DFT results

sodium tetrathiovanadate (Na3VS4) [I-43m] | r²SCAN | volume: 21.7 Å³/atom; vs measured: Na3VS4 (P-421c): volume 22.65 Å³/atom (293 K, diffraction)
ZnCu2Br2Cl2 [Fmm2] | r2SCAN+D4 | volume: 23.0 Å³/atom
InMgLi2 [Fm-3m] | r²SCAN | volume: 18.6 Å³/atom
RhOCl [Pmmn] | r2SCAN+D4 | volume: 16.2 Å³/atom
LiThCuP2 [Pnma] | LDA | volume: 16.7 Å³/atom
GeSbTe3 [R3m] | optB86b-vdW | volume: 29.9 Å³/atom
BaI4 [P21/c] | r2SCAN+rVV10 | volume: 43.5 Å³/atom
ZrHf2N [P63/mmc] | r²SCAN | volume: 17.5 Å³/atom
Li3CuO2 [Ibam] | r²SCAN | volume: 9.2 Å³/atom
Cs8Hf4AsF21 [Pm] | r²SCAN | volume: 21.4 Å³/atom
SrCs2Cl4 [Pbam] | r2SCAN+rVV10 | volume: 36.9 Å³/atom
NbTlF6 [R-3] | r2SCAN+rVV10 | volume: 15.4 Å³/atom